DFT results

Task: estimate the r²SCAN result for Nd$_{2}$NiO$_{5}$Pd (P4$_{1}$).
Answer: bulk modulus B$_{0}$ 155 GPa

Task: estimate the G0W0 with spin-orbit coupling result for tetragonal InLiO$_{2}$.
Answer: calculated E$_{g}$ 3.9 eV
In the lab, it shows an optical gap of 4.0 eV (from a Tauc plot, at an unstated temperature, by diffuse reflectance, on a powder).